Relaxed structures from a DFT study of Sc on Al's site in AlSb (F-43m)

They can include metastable forms and reference structures, such as a clean host or a free molecule. Learned potentials proposed many of the starting structures, and made any amorphous part.

A periodic cell (Al26Sb27Sc, charge -1, net moment 1 μB), relaxed in HSE06:
54
Lattice="9.2372 0 -9.2372 0 9.2372 -9.2372 9.2372 9.2372 0" pbc="T T T"
Sb 10.851 10.871 -16.854
Sb 13.838 13.851 -16.934
Sb 16.887 16.843 -16.89
Al 12.324 9.253 -15.391
Al 9.242 12.326 -15.38
Al 15.389 12.32 -15.392
Al 12.32 15.396 -15.39
Al 15.401 18.423 -15.399
Sb 10.772 7.697 -13.869
Sb 7.686 10.775 -13.871
Sb 13.852 10.775 -13.859
Sb 10.776 13.857 -13.865
Sb 16.934 13.86 -13.852
Sb 13.856 16.948 -13.855
Al 12.316 6.177 -12.311
Al 9.235 9.241 -12.329
Al 15.383 9.255 -12.326
Al 6.16 12.31 -12.317
Al 12.32 12.32 -12.32
Al 9.26 15.371 -12.315
Al 15.392 15.397 -12.32
Al 12.315 18.424 -12.307
Sb 16.843 10.897 -10.874
Sb 10.782 4.626 -10.778
Sb 7.696 7.706 -10.778
Sb 13.872 7.698 -10.765
Sb 4.607 10.778 -10.79
Sb 10.779 10.777 -10.777
Sb 7.696 13.857 -10.776
Sb 13.866 13.856 -10.777
Sb 10.829 16.846 -10.815
Sc 18.455 9.252 -9.254
Al 12.326 15.367 -9.253
Al 6.142 3.095 -9.237
Al 9.238 6.161 -9.236
Al 6.146 9.241 -9.24
Al 12.331 9.243 -9.229
Al 3.089 12.321 -9.232
Al 9.239 12.319 -9.234
Al 6.15 15.364 -9.213
Sb 7.696 4.626 -7.692
Sb 4.609 7.695 -7.702
Sb 10.779 7.707 -7.693
Sb 7.697 10.776 -7.694
Sb 13.872 10.778 -7.68
Sb 10.784 13.855 -7.691
Al 6.165 6.176 -6.155
Al 9.222 15.373 -6.155
Al 3.085 3.072 -6.149
Al 9.243 9.243 -6.141
Sb 4.622 4.632 -4.614
Sb 7.708 7.7 -4.598
Sb 10.792 10.776 -4.598
Al -0.001 3.1 -3.099

A periodic cell (Al26Sb27Sc, charge -2, net moment 2 μB), relaxed in HSE06:
54
Lattice="9.2372 0 -9.2372 0 9.2372 -9.2372 9.2372 9.2372 0" pbc="T T T"
Al 12.339 12.332 -18.461
Sb 13.86 13.864 -16.93
Sb 16.895 16.844 -16.868
Sb 10.872 10.892 -16.831
Al 15.389 12.309 -15.383
Al 12.319 15.387 -15.396
Al 15.395 18.43 -15.398
Sb 10.782 7.694 -13.863
Sb 7.69 10.776 -13.868
Sb 13.841 10.763 -13.863
Sb 10.788 13.863 -13.856
Sb 16.93 13.867 -13.853
Sb 13.854 16.94 -13.85
Al 6.16 6.151 -12.308
Al 12.319 6.166 -12.303
Al 9.238 9.236 -12.322
Al 15.395 9.253 -12.328
Al 6.164 12.304 -12.311
Al 12.326 12.311 -12.323
Al 18.462 12.335 -12.338
Al 9.247 15.384 -12.319
Al 12.301 18.424 -12.309
Sb 16.852 10.879 -10.884
Sb 10.781 4.62 -10.778
Sb 7.695 7.713 -10.774
Sb 13.873 7.705 -10.771
Sb 4.606 10.771 -10.785
Sb 10.785 10.781 -10.779
Sb 7.696 13.867 -10.78
Sb 13.856 13.859 -10.774
Sb 10.8 16.868 -10.81
Al 15.387 12.327 -9.264
Al 12.307 15.382 -9.264
Sc 9.219 0.049 -9.227
Al 9.232 6.157 -9.237
Al 6.152 9.234 -9.232
Al 12.328 9.235 -9.239
Al 9.23 12.313 -9.242
Al 6.168 15.383 -9.226
Sb 7.69 4.62 -7.698
Sb 4.609 7.685 -7.7
Sb 10.78 7.709 -7.699
Sb 7.691 10.784 -7.692
Sb 13.868 10.782 -7.691
Sb 10.785 13.851 -7.7
Al 6.173 6.166 -6.158
Al 3.08 9.232 -6.164
Al 9.228 9.235 -6.15
Al 12.321 12.303 -6.152
Al 9.237 15.368 -6.153
Al 9.243 3.104 -6.138
Sb 4.623 4.626 -4.613
Sb 7.7 7.706 -4.605
Sb 10.781 10.773 -4.609

A periodic cell (Al26Sb27Sc), relaxed in DD-RSH-CAM with forces of up to 0.10 eV/Å left:
54
Lattice="9.2372 0 -9.2372 0 9.2372 -9.2372 9.2372 9.2372 0" pbc="T T T"
Sb 10.809 10.83 -16.906
Sb 13.837 13.839 -16.931
Sb 16.817 16.831 -16.812
Al 9.239 6.13 -15.354
Al 12.322 9.259 -15.39
Sb 10.779 7.71 -13.857
Sb 13.853 10.79 -13.859
Sb 10.782 13.839 -13.875
Sb 13.855 16.936 -13.855
Sb 7.699 10.789 -13.85
Sb 16.931 13.845 -13.839
Al 9.244 3.096 -12.32
Al 6.162 6.162 -12.311
Al 12.321 6.173 -12.316
Al 9.236 9.24 -12.316
Al 15.384 9.261 -12.327
Al 12.314 12.316 -12.313
Sb 10.902 16.83 -10.891
Sb 10.783 4.634 -10.78
Sb 7.7 7.704 -10.774
Sb 13.862 7.71 -10.775
Sb 4.628 10.79 -10.775
Sb 10.775 10.78 -10.773
Sb 16.887 10.853 -10.82
Sb 13.871 13.843 -10.779
Sb 7.704 13.871 -10.771
Sc 9.219 18.351 -9.254
Al 6.151 3.096 -9.225
Al 3.121 6.129 -9.231
Al 15.356 6.128 -9.234
Al 9.237 6.16 -9.236
Al 6.159 9.24 -9.237
Al 12.317 9.239 -9.235
Al 9.239 12.319 -9.235
Sb 7.695 4.634 -7.69
Sb 4.619 7.71 -7.693
Sb 10.775 7.705 -7.699
Sb 7.702 10.78 -7.698
Sb 13.849 10.789 -7.695
Sb 10.774 13.868 -7.698
Al 3.077 3.092 -6.157
Al 9.235 3.086 -6.158
Al 6.159 6.172 -6.151
Al 12.313 6.161 -6.162
Al 9.24 9.239 -6.155
Al 6.161 12.316 -6.159
Al 6.128 0.023 -6.126
Sb 4.62 4.631 -4.616
Sb 7.7 7.71 -4.61
Sb 10.777 10.789 -4.62
Al 3.111 0.023 -3.106
Al 6.164 3.094 -3.075
Al 9.244 6.127 -3.117
Al 3.081 3.087 -0.005

A periodic cell (Al26Sb27Sc, charge -1, net moment 1 μB), relaxed in DD-RSH-CAM:
54
Lattice="9.2372 0 -9.2372 0 9.2372 -9.2372 9.2372 9.2372 0" pbc="T T T"
Sb 10.849 10.873 -16.857
Sb 13.836 13.853 -16.933
Sb 16.888 16.842 -16.89
Al 12.323 9.248 -15.39
Al 9.239 12.327 -15.379
Al 15.39 12.321 -15.393
Al 12.319 15.397 -15.39
Al 15.401 18.427 -15.398
Sb 10.77 7.697 -13.868
Sb 7.686 10.776 -13.869
Sb 13.852 10.775 -13.859
Sb 10.778 13.858 -13.868
Sb 13.855 16.949 -13.855
Sb 16.933 13.861 -13.85
Al 12.317 6.177 -12.311
Al 9.234 9.241 -12.327
Al 15.383 9.25 -12.326
Al 6.159 12.31 -12.318
Al 12.319 12.321 -12.321
Al 9.257 15.365 -12.316
Al 15.392 15.398 -12.32
Al 12.315 18.428 -12.308
Sb 16.844 10.9 -10.872
Sb 10.781 4.629 -10.778
Sb 7.696 7.706 -10.778
Sb 13.871 7.699 -10.763
Sb 4.608 10.778 -10.79
Sb 10.78 10.778 -10.777
Sb 7.697 13.856 -10.776
Sb 13.867 13.857 -10.779
Sb 10.828 16.844 -10.815
Sc 18.455 9.25 -9.254
Al 6.14 3.098 -9.232
Al 9.238 6.163 -9.236
Al 6.148 9.241 -9.241
Al 12.329 9.243 -9.229
Al 3.09 12.323 -9.237
Al 9.239 12.317 -9.235
Al 6.149 15.359 -9.217
Al 12.326 15.363 -9.248
Sb 7.697 4.629 -7.692
Sb 4.61 7.696 -7.703
Sb 10.779 7.707 -7.693
Sb 7.696 10.777 -7.694
Sb 13.871 10.778 -7.681
Sb 10.783 13.853 -7.691
Al 6.164 6.176 -6.154
Al 9.225 15.368 -6.154
Al 3.086 3.072 -6.148
Al 9.243 9.243 -6.143
Sb 4.622 4.633 -4.614
Sb 7.711 7.699 -4.599
Sb 10.792 10.777 -4.6
Al 0.004 3.101 -3.101

A periodic cell (Al26Sb27Sc, charge -2, net moment 2 μB), relaxed in DD-RSH-CAM:
54
Lattice="9.2372 0 -9.2372 0 9.2372 -9.2372 9.2372 9.2372 0" pbc="T T T"
Al 12.335 12.333 -18.462
Sb 13.858 13.863 -16.935
Sb 16.898 16.85 -16.871
Sb 10.868 10.882 -16.84
Al 9.248 12.334 -15.377
Al 15.38 12.314 -15.382
Al 12.321 15.376 -15.393
Al 15.395 18.434 -15.394
Sb 10.776 7.694 -13.86
Sb 7.693 10.78 -13.868
Sb 13.843 10.764 -13.865
Sb 10.783 13.859 -13.856
Sb 16.931 13.859 -13.852
Sb 13.852 16.941 -13.852
Al 12.32 6.171 -12.303
Al 9.239 9.237 -12.323
Al 6.158 12.304 -12.314
Al 12.329 12.315 -12.331
Al 18.465 12.333 -12.334
Al 9.249 15.383 -12.32
Al 15.392 15.379 -12.315
Al 12.306 18.432 -12.311
Sb 16.844 10.877 -10.88
Sb 10.781 4.62 -10.778
Sb 7.694 7.705 -10.778
Sb 13.876 7.705 -10.767
Sb 4.602 10.777 -10.782
Sb 10.784 10.783 -10.78
Sb 7.698 13.866 -10.781
Sb 13.856 13.859 -10.775
Sb 10.808 16.863 -10.813
Al 15.384 12.333 -9.255
Al 12.309 15.381 -9.254
Sc 9.222 0.051 -9.235
Al 9.237 6.155 -9.235
Al 6.148 9.236 -9.235
Al 12.329 9.237 -9.237
Al 9.234 12.315 -9.239
Al 6.168 15.385 -9.226
Sb 7.696 4.619 -7.694
Sb 4.607 7.692 -7.703
Sb 10.782 7.704 -7.693
Sb 7.691 10.783 -7.691
Sb 13.874 10.782 -7.693
Sb 10.781 13.856 -7.693
Al 3.088 3.066 -6.153
Al 6.166 6.17 -6.161
Al 3.073 9.229 -6.164
Al 9.234 9.236 -6.148
Al 9.235 15.371 -6.149
Sb 4.622 4.631 -4.614
Sb 7.704 7.701 -4.606
Sb 10.782 10.779 -4.607
Al 6.157 9.243 -3.09
